First-principles data

According to RPBE, wurtzite CuCl ([1-100] axis strained uniaxially by -1.6%) has a mean atomic volume of 21.4 Å³ per atom. In experiments on unstrained CuCl (P63mc), the volume is 21.25 Å³/atom (diffraction).

According to LDA, ordered SrZr0.5Ti0.5O3 in #225 has a lowest zone-center optical phonon frequency (negative if imaginary) of -156.1 cm^-1, an average high-frequency dielectric constant of 5.339, a static refractive index n(0) averaged over directions of 2.311 and a birefringence Δn (ne − no) of 0.000.

At the PBE+U level, MgGd6Si2S14 in #143 shows an E_form of -1.96 eV/atom.

At the GGA-PBE level, cubic perovskite KCdF3 shows an electron band mass of 0.45 mₑ.

According to r²SCAN, Sc5InN6 in P-3m1 has a harmonic average of the effective mass of holes over crystal directions of 0.399 mₑ, a GH of 147.8 GPa, a Hill-averaged Young's modulus of 358.8 GPa, an elastic constant C11 of 428.0 GPa and an elastic constant C12 of 107.8 GPa.

According to revPBE, NbRh in P4/mmm has an average DOS within approximately ±0.2 eV of the Fermi level of 0.861 states/eV per atom and a mean carrier speed at the Fermi energy of 5.838 10⁵ m/s.

According to GGA-PBEsol, ordered Sn0.1Si0.4Ge0.5 in #119 ([110] axis strained uniaxially by -1%) has a unit-cell parameter a of 3.980 Å, a c of 28.34 Å, a crystal density of 4.397 g cm⁻³, a mean nearest-neighbor separation of 2.425 Å, a minimum first-shell coordination distance d_min of Sn of 2.579 Å and a d_max from Sn to its first coordination shell of 2.579 Å.

At the GGA-PBE level, PtSiCSn in P3m1 (on the lattice of PbSiCSn) (remark: doubtful: a control may not isolate what it is meant to, or may not be quite as described) shows an average DOS within approximately ±0.4 eV of the Fermi level of 0.395 states/eV per atom.

According to r²SCAN, MgSn3O4 in Pmm2 has an electron band mass of 0.41 mₑ.

At the MACE-MPA-0+D3(BJ) (machine-learned potential) level, LaGaO3 in Imma shows a total-energy difference E − E_Pm-3m of -53.51 meV/atom.

According to PBE0, WSe3 in P4/ncc has a calculated energy band gap of 1.77 eV.

According to r²SCAN, Li5Cu2Ni5O12 in C2 has a net spin moment of 0.29 μ_B/atom.

At the PET-OMat-S (machine-learned potential) level, Au3In2 in P-3m1 (+1% uniaxial strain along [11-20], other dimensions held) shows an E(ε) − E(0) of 0.528 meV/atom and an applied uniaxial stress (σ > 0 for tension) of 0.760 GPa.

At the GGA-PBEsol level, ordered YGa0.5Al0.5O3 in #146 shows a crystal density of 5.340 g cm⁻³, a mean nearest-neighbor separation of 1.992 Å, a unit-cell parameter a of 5.282 Å, a c of 14.31 Å and an average Y-site bond length (6 nearest neighbors) of 2.271 Å.

According to SevenNet-l3i5+D3(BJ) (machine-learned potential), ordered GeS1.5Se0.5 in #156 has a GH of 18.81 GPa, a Hill-averaged Young's modulus of 48.49 GPa, an elastic constant C11 of 123.4 GPa, an elastic constant C12 of 43.91 GPa, an elastic constant C13 of 12.89 GPa and an elastic constant C33 of 34.99 GPa.

At the revPBE level, Zr2TaTiSi4 (zirconium tantalum titanium silicide) in #6 ([100] axis strained uniaxially by +3%) shows an average DOS within approximately ±0.2 eV of the Fermi level of 0.415 states/eV per atom.

According to HSE06@PBE, a 2D slab of Sn3PbO4 (tin lead oxide) (ΔL/L0 = +1.6% along the in-plane direction orthogonal to a shortest lattice vector, other dimensions clamped) (remark: doubtful) has an E_vac − E_VBM of 6.03 eV.

At the GGA-PBEsol level, ordered Ta0.5Nb0.5Co3 in #187 (+2.4% biaxial strain parallel to (0001), zero out-of-plane strain) shows an average DOS within approximately ±0.2 eV of the Fermi level of 1.027 states/eV per atom, an E(ε) − E(0) of 24.54 meV/atom and an average in-plane stress (σxx + σyy)/2 (tensile > 0) of 13.52 GPa.

According to GW (G0W0@PBEsol), Ag2GaAlO4 in P-3m1 has a calculated energy band gap of 2.26 eV.

According to GGA-PBE, LaScBiAlO6 in #146 ([11-20], [1-100] shear strain component = +1.8%) has a mean nearest-neighbor separation of 2.047 Å, a minimum first-shell coordination distance d_min of La of 2.321 Å and a d_max from La to its first coordination shell of 2.340 Å.

At the GGA-PBEsol level, ordered Hf0.5Ti0.5O2 in #7 (-2.4% biaxial strain parallel to (001), zero out-of-plane strain) shows a calculated minimum direct band gap of 3.108 eV.

At the GGA-PBE level, MgO in Fm-3m (+3% biaxial strain in the (001) plane, other dimensions held) shows a lowest zone-center optical phonon frequency (negative if imaginary) of 279.9 cm^-1, an average high-frequency dielectric constant of 3.322, a static refractive index n(0) averaged over directions of 1.823 and a birefringence Δn (ne − no) of -0.022. In the lab, unstrained MgO (cubic, Fm-3m) shows an electronic permittivity of 2.964. In the lab, unstrained MgO (periclase, Fm-3m) shows a refractive index of 1.735 (at 589 nm).

At the PET-OMat-S (machine-learned potential) level, cubic TaC shows a bulk modulus B0 of 323 GPa. In the lab, it shows a bulk modulus of 344 GPa (room-temperature experiment of Brown et al. 1966).

According to GGA-PBEsol, Nb3Se4 (niobium selenide) in #176 (lattice fixed to that of Nb3Te4) has an elastic constant C33 of 88.66 GPa, an elastic constant C44 of 38.21 GPa, a Hill-averaged Poisson ratio of 0.141, a polycrystalline longitudinal sound velocity of 3.171 km s⁻¹, a polycrystalline transverse sound velocity of 2.050 km s⁻¹ and a Debye temperature derived from elastic moduli of 228.2 K.